DFT (LDA) gives Rb2ReCl6 (space group Fm-3m, cubic) (with the lattice vectors of K2ReCl6) a total magnetic moment per atom of 0.33 Bohr magnetons per atom. PBEsol+SOC predicts that CrAlF6 (space group R-3) has a total magnetic moment per atom of 0.38 Bohr magnetons per atom. SOGGA gives CeWO4 (space group C2/c, monoclinic) a total magnetic moment per atom of 0.16 Bohr magnetons per atom. rVV10 gives HfZrTi2V2Ru2 (space group P-4m2, tetragonal) (remark: not the ground state) a total magnetic moment per atom of 0.51 Bohr magnetons per atom. v2-sregTM gives Hf3Mn4Al (space group R-3m, rhombohedral) a total magnetic moment per atom of 0.62 Bohr magnetons per atom. HISS predicts that Ti4CrN4 (space group I4/m, tetragonal) (under biaxial strain of +3.6% in the (001) plane) has a total magnetic moment per atom of 0.31 Bohr magnetons per atom. LDA (VWN) predicts that manganese monoselenide (space group P-3m1, trigonal) (under biaxial strain of +1% in the (0001) plane) has a total magnetic moment per atom of 0.00 Bohr magnetons per atom. DFT-PBEsol predicts that cubic strontium ferrate(IV) (magnetic configuration: parallel) has a total magnetic moment per atom of 0.66 Bohr magnetons per atom. When SrFeO3 (Pm-3m) is measured, the saturation moment per atom is 0.7 μB (in a saturating field, 4 K, pulsed-field magnetization along [111]). TM gives triiron aluminide (space group Fm-3m, cubic) a total magnetic moment per atom of 1.50 Bohr magnetons per atom. In the lab, Fe3Al (Fm-3m) shows a saturation moment per atom of 1.3 μB. DFT-PBEsol gives Fe2Co (space group I4/mmm, tetragonal) a total magnetic moment per atom of 2.30 Bohr magnetons per atom. DFT-r2SCAN predicts that Fe2Pd7 (space group Fmmm, orthorhombic) (ferromagnetic) has a total magnetic moment per atom of 1.01 Bohr magnetons per atom. DFT (LDA) gives Pt5NiP (space group P4/mmm, tetragonal) a total magnetic moment per atom of 0.00 Bohr magnetons per atom. DFT-PBEsol predicts that Mn5Fe2Ni3 (space group P4/mmm, tetragonal) has a total magnetic moment per atom of 1.90 Bohr magnetons per atom. DFT-PBEsol gives MnPdP (space group Pmmn, orthorhombic) (up-up-down-down antiferromagnetic order) a total magnetic moment per atom of 0.00 Bohr magnetons per atom. DFT-PBEsol predicts that UNiP2 (space group P4/nmm) (+1% biaxial strain in the (001) plane) has a total magnetic moment per atom of 0.26 Bohr magnetons per atom. DFT-HSE06 predicts that Cu4As6N12O (space group I-43m, cubic) (pressure: 12 GPa) has a total magnetic moment per atom of 0.17 Bohr magnetons per atom.